DFT results

Task: estimate the BLYP result for X2 phase yttrium orthosilicate.
Answer: high-frequency dielectric constant ε∞ 3.40
When it is measured, the electronic permittivity is 3.16 (greatest principal value, infrared generalized ellipsometry).

Q: What does HSEsol give for BaV6O11 (#194)?
A: The unit-cell edge length a is 5.776 Å and the c-axis lattice parameter is 13.159 Å.

Task: estimate the B3LYP result for LiMnPO4 (Pnma).
Answer: computed minimum vertical gap between the valence and conduction bands 5.65 eV

Q: What does r2SCAN with independent particles and HSE06's gap, where absorption reaches 1 per μm give for CaV2O6 (calcium metavanadate) (#12) (structure from r2SCAN relaxation)?
A: The computed optical gap is 4.54 eV.